formula & space group & system & functional & remark & result & lab value \\
\hline
CuAl2PSe2 & I-4m2 & - & rSCAN & doubtful: it includes the strain energy of another functional's geometry & ΔH$_{f}$ -0.76 eV atom⁻¹ & - \\
CaZrSiGeO$_{7}$ & P1, triclinic & -2.4% biaxial strain in the (001) plane & GLLB-SC & - & calculated E$_{g}$ (direct) 8.197 eV & - \\
Mo2Co5Rh & Amm2 & - & optB86b-vdW & - & DOS within ~0.2 eV of E$_{F}$ 0.796 states/eV per atom; spin polarization near the Fermi level -2.40 %; largest atomic spin magnetic moment 0.475 Bohr magnetons & - \\
LiPS & P2$_{1}$/m, monoclinic & - & vdW-DF2 & - & atomic volume 20.3 Å^3/atom & - \\
LaPS & Pnma, orthorhombic & +3% uniaxial strain along [100] & DFT (r2SCAN) & - & electron effective mass 0.36 m₀ & - \\
Mg$_{2}$RuAl & P6$_{3}$/mmc, hexagonal & - & PET-OMAD-S (machine-learned potential) & - & wavenumber of the lowest-lying optical phonon at the Brillouin zone centre (negative if imaginary) 94.85 cm^-1 & - \\
Ta$_{3}$Co$_{5}$ & Cmmm, orthorhombic & at 8 GPa & hybrid DFT (HSE06) & - & DOS within ~0.2 eV of E$_{F}$ 0.337 states/eV per atom & - \\
BiO2 & C2/c & +1.5% biaxial strain in the (100) plane & DFT (r2SCAN) & - & calculated E$_{g}$ (direct) 1.627 eV & unstrained BiO2 (C2/c): optical gap = 2.0 eV (at an unstated temperature) \\
RbCaSbCl$_{6}$ & P312, trigonal & - & DFT (r2SCAN) & - & electron effective mass 1.24 m₀ & - \\
Cs$_{2}$BaZn$_{2}$Se$_{4}$ & C2/m, monoclinic & - & SevenNet-0+D3(BJ) (machine-learned potential) & - & wavenumber of the lowest-lying optical phonon at the Brillouin zone centre (negative if imaginary) 37.95 cm^-1 & - \\
La$_{2}$Pd$_{2}$Cu & C2/m, monoclinic & on the lattice of La2Au2Cu & r2SCAN+SOC & - & DOS within ~0.2 eV of E$_{F}$ 0.676 states/eV per atom & - \\
MgLa2 & I4/mmm & at 1.5 GPa & DFT (r2SCAN) & - & lattice parameter a 3.969 Å; cell parameter along the c axis 12.07 Å; volumetric mass density 5.277 g/cm^3; average distance from each atom to its closest neighbor 3.382 Å; shortest Mg nearest-neighbour distance 3.382 Å; longest Mg bond length in the first coordination shell 3.382 Å & - \\
diarsenic tritelluride (As$_{2}$Te$_{3}$) & Pnma, orthorhombic & - & r2SCAN+D3(BJ) & - & electron effective mass 0.18 m₀ & As2Te3 (C2/m): electron mass = 0.36 m_e (300 K) \\
GaGeS3 & P-31m & - & PET-OMAD-S+D3(BJ) (machine-learned potential) & - & bulk modulus 42 GPa & - \\
Mo$_{4}$SeTe$_{7}$ & Pm, monoclinic & - & r2SCAN+rVV10 & doubtful & electron effective mass 0.65 m₀ & - \\
TiReS$_{3}$Se & R3m, rhombohedral & - & r2SCAN+D3(BJ) & - & ΔH$_{f}$ -0.90 eV atom⁻¹ & - \\